{"compound": "monoclinic rubidium molybdate", "method": "PBE", "cell volume per atom [Å³ per atom]": 21.4, "lab value": "volume 20.24 Å³/atom (diffraction)"}
{"compound": "Zr2Se3S", "space_group": "P-3m1", "method": "r²SCAN+rVV10", "layer exfoliation energy [meV/Å²]": 18.3}
{"compound": "NaP2N3F2", "space_group": "P3, no. 143", "method": "HSE06", "cell volume per atom [Å³ per atom]": 13.1}
{"compound": "Ra2Sr(O2)3", "space_group": "Immm, no. 71", "method": "HSE06", "cell volume per atom [Å³ per atom]": 16.7}
{"compound": "URhC2", "space_group": "Pmmn", "method": "r2SCAN", "maximum local magnetic moment [μ_B]": 1.35, "saturation magnetisation μ_0M_s [T]": 0.00, "Fermi-level spin polarization magnitude [%]": 0.0, "energy advantage of parallel spin alignment over the best alternative arrangement [meV per magnetic atom]": -16}
{"compound": "NaNiF6", "space_group": "R-3, no. 148", "method": "r²SCAN+U", "cell volume per atom [Å³ per atom]": 12.2}
{"compound": "spinel cobalt manganite", "system": "transition: Néel", "method": "r²SCAN linear response", "Weiss constant θ from linear-response J_ij [K]": -501}
{"compound": "Np2SnO2", "space_group": "I4/mmm", "method": "PBE", "heat of formation [eV atom⁻¹]": -1.93}
{"compound": "metatelluric acid", "space_group": "P21/c, no. 14", "method": "HSE06", "theoretical VBM–CBM gap [eV]": 3.84}
{"compound": "mercurous tungstate", "space_group": "P2/c, no. 13", "method": "r²SCAN+rVV10", "heat of formation [eV atom⁻¹]": -1.43, "lab value": "Hg2WO4 (phase not stated): formation enthalpy -958 kJ/mol (298 K)"}
{"compound": "cubic inverse perovskite Ca3GeO", "method": "PBE", "total magnetic moment per atom [μB/atom]": 0.00}
{"compound": "MgHSCl", "space_group": "P63mc", "method": "HSE06", "theoretical minimum direct band gap [eV]": 4.82}
{"compound": "Fe3NBr4", "space_group": "P1, no. 1", "method": "r²SCAN+U+rVV10", "cell volume per atom [Å³ per atom]": 22.9}
{"compound": "BaIn2O4", "space_group": "Fd-3m", "method": "r²SCAN+rVV10", "cell volume per atom [Å³ per atom]": 15.9, "lab value": "BaIn2O4 (P21/c): volume 14.68 Å³/atom (diffraction)"}
{"compound": "TlLaSe2", "space_group": "Pmmn, no. 59", "method": "HSEsol", "total magnetic moment per atom [μB/atom]": 0.00}
{"compound": "NdZn2", "space_group": "Imma, no. 74", "method": "PBEsol", "cell volume per atom [Å³ per atom]": 20.3, "lab value": "volume 21.44 Å³/atom (diffraction)"}